First-principles data

compound  space group  method  volume [Å³/atom]  measured
SnNbO3Cl  Cc  r²SCAN  17.4  -
KSb(PO4)2  R-3, rhombohedral  r2SCAN+rVV10  13.3  -
silver antimony selenide  R-3m, rhombohedral  HSE  23.9  -
KSmO2  R-3m  r²SCAN  17.1  -
PbCdHf2O6  R3, rhombohedral  r²SCAN  13.4  -
cadmium indium sulfide  I-4, tetragonal  r²SCAN  26.2  CdIn2S4 (Fd-3m): volume = 22.48 Å³/atom (diffraction)
Bi2PtSe2  R-3m  r2SCAN+D3  25.1  -
Ca2PdPt2  Immm, orthorhombic  GGA-PBEsol  20.4  -
K4HCl2  R-3m, rhombohedral  r2SCAN+rVV10  33.6  -
CeYbN2  R-3m, rhombohedral  r²SCAN  15.1  -
Zr6RuBiSe  P-6, hexagonal  r²SCAN  21.2  -
Sr3ThAuAs3  Pm-3m, cubic  r²SCAN  30.1  -
BaAl2TeI6  P1, triclinic  r2SCAN+rVV10  41.3  -
AgTe2  P2_1/c, monoclinic  r2SCAN+rVV10  27.6  -
Cs3CoF6  Fm-3m, cubic  r2SCAN+U  20.9  -
cubic perovskite SrNbO3  -  GGA-PBE  13.4  SrNbO3 (Pnma): volume = 13.07 Å³/atom (diffraction)
Heusler MgPd2In  -  GGA-PBEsol  16.3  -
LaO(OH)  Pmn21  r²SCAN  13.2  -
ThNi3Zn2  P6/mmm  r²SCAN  15.0  -
Bi2MgO3(TeO3)  R3, rhombohedral  r²SCAN  16.5  -
Nb2WSe4Br2  Cm, monoclinic  r2SCAN+rVV10  21.9  -
CaNiAsH2  P63/mmc  r²SCAN  11.9  -
K3VTe2S2  Fmm2, orthorhombic  r2SCAN+rVV10  32.7  -
YCoSi2  Cmcm, orthorhombic  r²SCAN  16.1  -